Calculated properties

At the G0W0@r2SCAN level, Ta₂Zn₂NF₁₁ (Cmmm, No. 65) shows a computed smallest vertical QP gap minus fundamental QP gap (G₀W₀ without e–h interaction) of 0.00 eV.
At the r²SCAN level, Ca2Y2HfCO2N2 (R3m) shows a bulk elastic modulus of 151 GPa.
At the HSE level, SbO₅P (C2/c, No. 15) shows an electron complexity factor (HSE06) of 1, a smallest principal electron effective mass (HSE06) of 0.52 m0, an effective mass m* of electrons along the axis of largest mass from the HSE06 hybrid functional of 0.71 m0, a min[E_CB2(k) − E_CB1(k)] for k near the CBM (HSE06) of 2.58 eV, an assured n-type complexity factor calculated with the HSE06 hybrid functional of 1 and an assured conduction-band density of states effective mass at the HSE06 level of 0.61 m0.
According to r2SCAN+rVV10, TlO₂H (P2₁/c, No. 14) has a ρ_calc of 8.87 g/cm³, an energy relative to the most stable decomposition products of -3 meV/atom and an atomization energy per atom of 3.53 eV per atom.
At the r²SCAN level, the (101) surface of Li16O7(O2) (I4/mmm) shows a surface energy per unit area of 0.46 J/m².
According to r2SCAN+U, nickel gallium oxide (Ni₇Ga₂O₁₀) (Cm, No. 8) has a largest local moment of 1.68 Bohr magnetons, a volume magnetization μ0M of 0.06 T and an energy gain of the FM state over the most stable alternative spin configuration of -87 meV per magnetic atom.
Experiment gives Na2MoO4 (Fd-3m) a volume of 13.50 Å³/atom (298 K, diffraction). At the r²SCAN level, sodium molybdenum oxide (Na₂MoO₄) (Fd3̄m, No. 227) shows an atomic volume of 13.3 Å^3/atom.
According to HSE, W₂TeSe₃ (R3m, No. 160) has a computed bandgap energy of 1.66 eV.
At the r²SCAN level, Hg₂GeSiP₄ (I4̄, No. 82) shows a formation energy per atom of -0.07 eV per atom.
According to r²SCAN, Zr6Pd16Si7 (Fm-3m) has a modulus of rigidity of 74 GPa and an elastic modulus of 196 GPa.
At the r²SCAN level, NiIn3 (I4/mmm) shows a modulus of rigidity of 35 GPa and an elastic modulus of 90 GPa.
At the r²SCAN level, BeCN₂ (I4̄m2, No. 119) shows a ρ_calc of 2.15 g/cm³, an energy relative to the most stable decomposition products of 57 meV/atom and an atomization energy per atom of 5.79 eV per atom.